Calculated properties

PBEsol predicts that a neutral Mg vacancy defect (v_Mg) (next to 5 Al, 5 Mg and 2 Sr) in SrMg7Al5 in #8 (pure-element reservoirs, 26-atom supercell) has a defect formation enthalpy ΔH_f of 0.89 eV. r²SCAN predicts that a neutral Y vacancy defect (v_Y) (site 2 of 2) in Y3Ni7Ge4 in #12 (28 atoms/cell) has an electronic DOS in a window of about ±0.4 eV centered on the Fermi energy of 0.660 states/eV per atom. SevenNet-0 (machine-learned potential) gives monazite-type CaSeO4 in P21/c an enthalpy of formation of -1.67 eV per atom. As measured, CaSeO4 (phase not stated) has a formation enthalpy of -1120 kJ/mol. LDA gives a Ta atom occupying a vanadium lattice site (Ta_V) (site 1 of 3) in TiV3O8 in #1 (1 of 9 replaced) (remark: doubtful: it includes the strain energy of another functional's geometry) a substitution energy E_sub of -1.52 eV. HSEsol predicts that ZrSnSe4 in #13 has a theoretical lowest direct bandgap of 1.012 eV. LDA gives a Sn atom occupying a P lattice site (Sn_P) (next to 4 Al) in GaAl5N3P3 in #156 (1 of 12 replaced) (remark: doubtful) a total spin magnetic moment of the cell of 0.001 Bohr magnetons and a largest atomic spin magnetic moment of 0.000 Bohr magnetons. r²SCAN predicts that SbTeSe in P-1 (remark: doubtful) has a bulk modulus of 19 GPa. HSE06 predicts that the Cs2PtF6 (11-20) surface in #164 (t_film = 12.4 Å) has an EA of 3.03 eV. HSE06 predicts that an As atom occupying a Co lattice site (As_Co) in L12 TaCo3 (1 of 24 replaced) has a substitution energy E_sub of -0.45 eV. r²SCAN gives La4Ni3CO7 in #5 (intermediate pair configuration) (remark: doubtful: the reference from which the result counts may be unsound) a binding energy E_b of the defect pair (negative for attraction) of -0.021 eV. r²SCAN predicts that the MgZn2Se2Te (100) surface in #44 (t_film = 4.1 Å) has an EA of 2.95 eV. LDA gives an isolated sheet of Sn4PtS10 in #12 (1 ML) an ionization potential of 6.53 eV. r²SCAN gives BiAlO3 in Pcca an atomic volume of 13.3 A^3/atom. WC predicts that a neutral Ba vacancy defect (v_Ba) in Ba2H3I in #164 (pure-element reservoirs, 24-atom supercell) (remark: doubtful: it includes the strain energy of another functional's geometry) has a defect formation enthalpy ΔH_f of 3.35 eV. HSE06 predicts that the CdZnSSe (010) surface in #6 (t_film = 14.1 Å) has a theoretical lowest direct bandgap of 2.572 eV. Measurements on Cd0.5Zn0.5S0.5Se0.5 (wurtzite, P63mc) find a band gap of 2.43 eV (film, 300 K, optical transmission). HSE06 predicts that a neutral Li interstitial in Cu2Ti3O8 in C2/m (26-atom cell) (remark: not the ground state; doubtful: the run may have ended in a false, metastable or unconverged electronic or spin state) has a theoretical widest band gap in the vicinity of the Fermi level of 2.448 eV, a theoretical ε(lowest unoccupied) − ε(highest occupied) of 0.000 eV and a largest atomic spin magnetic moment of 0.660 Bohr magnetons. PBEsol predicts that a neutral interstitial N atom (N_i) in Ir3CuAl4 in #123 (32 atoms/cell) (remark: doubtful: the average over energy may be far from the value at the Fermi level itself, and can even change the other way) has an electronic DOS in a window of about ±0.4 eV centered on the Fermi energy of 0.217 states/eV per atom. r²SCAN gives the (110) surface of LiMgPdSn in F-43m (4.5 Å film) a theoretical E_gap of 0.00 eV. HSE06 predicts that a slab cut parallel to the (001) plane of Ca2ScO3 (≈10-Å-thick layer, film plane {110} in the underlying cubic frame, outermost Ca exchanged for Sr) has a theoretical E_gap of 0.00 eV. HSE12 gives an isolated sheet of TiPtSe4 in #12 (layer count 3) a theoretical lowest direct bandgap of 1.599 eV. HISS gives the (110) surface of MgSc2Zn in P4/mmm (4.7 Å film) a theoretical E_gap of 0.00 eV. LDA predicts that Sr2NbO4 in #139 (remark: doubtful: it includes the strain energy of another functional's geometry) has an enthalpy of formation of -3.21 eV per atom. PBEsol predicts that HfNb2Mo in #123 has a c13 of 122.2 GPa, a c33 of 233.2 GPa, a c44 of 39.85 GPa, a ν (Hill average) of 0.361, a longitudinal acoustic velocity (polycrystalline average) of 4.719 km s⁻¹ and an isotropic aggregate V_S of 2.203 km s⁻¹. DD-r2SCANH predicts that Cd2Hg2ZnS5 in #8 has a theoretical widest band gap in the vicinity of the Fermi level of 1.728 eV and a theoretical ε(lowest unoccupied) − ε(highest occupied) of 1.728 eV. mTASK gives LaIrAuAl5 in #44 a theoretical E_gap of 0.00 eV. HSE06 predicts that FeCoPd2P2 in #115 has an electronic DOS in a window of about ±0.4 eV centered on the Fermi energy of 0.338 states/eV per atom. PBEsol predicts that Zr3GeO8 in #215 (remark: doubtful: the cell and its end members may not have kept one structure) has an energy of mixing ΔE_mix (reference states: GeO2 and ZrO2, both in space group Pbcn) of -61.17 meV/atom. optB88-vdW gives a Ni atom occupying a Pt lattice site (Ni_Pt) (4-fold site) in Y2Pt3ZnGa4 in #21 (1 of 9 replaced) an electronic DOS in a window of about ±0.4 eV centered on the Fermi energy of 0.506 states/eV per atom. HISS gives the γ-TeO2 (100) surface (t_film = 6.4 Å) a theoretical E_gap of 4.32 eV. When bulk TeO2 (α, P41212) is measured, the optical gap is 3.75 eV. HSE06 gives a neutral O vacancy defect (v_O) (site 2 of 3) in RbSO2H in #12 (40 atoms/cell) a theoretical widest band gap in the vicinity of the Fermi level of 4.511 eV and a theoretical ε(lowest unoccupied) − ε(highest occupied) of 4.511 eV. PET-OMat-S (machine-learned potential) predicts that Al2B6N5P3 in #156 has an enthalpy of formation of -0.53 eV per atom. PBEsol predicts that Sc5ZrP6 in #12 has an atomic volume of 18.0 A^3/atom.